First-principles data

ZnBaOS (space group P3m1, No. 156) | HSE06 | average volume per atom 21.5 Å^3/atom [experiment: ZnBaOS (Cmcm): volume 19.47 Å³/atom (240 K, diffraction)]